First-principles data

We ran DFT-PBEsol on Al<sub>6</sub>As<sub>3</sub>SbP<sub>2</sub> (space group Cm) and found that its calculated widest gap near the Fermi level is 1.115 eV and its calculated gap between filled and empty levels is 1.115 eV. When neutral v<sub>As</sub> (6-fold site) in a sheet of arsenic triselenide (As<sub>2</sub>Se<sub>3</sub>) (calculated in a cell of 30 atoms) is calculated with PW91, the calculated widest gap near the Fermi level is 0.843 eV and the calculated gap between filled and empty levels is 0.000 eV. We ran PW91 on neutral P<sub>As</sub> in In<sub>3</sub>P<sub>2</sub>As (space group I-4m2) (calculated in a cell of 30 atoms) and found that its calculated widest gap near the Fermi level is 0.459 eV and its calculated gap between filled and empty levels is 0.459 eV. When CdZnO<sub>2</sub> (space group P3m1) is calculated with mBJ, the calculated widest gap near the Fermi level is 1.339 eV and the calculated gap between filled and empty levels is 1.339 eV. When As<sub>Se</sub> in a sheet of molybdenum diselenide (MoSe<sub>2</sub>) (on 1 of 24 sublattice sites) is calculated with DFT-PBEsol, the calculated widest gap near the Fermi level is 1.526 eV and the calculated gap between filled and empty levels is 0.000 eV. When GaAl3N2P2 (space group Pm) is calculated with HSE06@PBE, the calculated widest gap near the Fermi level is 1.428 eV and the calculated gap between filled and empty levels is 1.428 eV. We ran DFT-HSE06 on neutral v<sub>Cd</sub> in cadmium chloride (CdCl<sub>2</sub>) (space group R-3m) (calculated in a cell of 48 atoms) and found that its calculated widest gap near the Fermi level is 4.316 eV, its calculated gap between filled and empty levels is 0.137 eV, its net spin moment of the cell is 2 μB and its largest spin moment on one atom is 0.217 μB. Measurements on undoped CdCl2 (R-3m) find a band gap of 6.4 eV (single crystal, near-normal-incidence reflectance). We ran DFT-PBE on Mg3CdZn4O8 (space group Pm) and found that its calculated widest gap near the Fermi level is 1.408 eV and its calculated gap between filled and empty levels is 1.408 eV.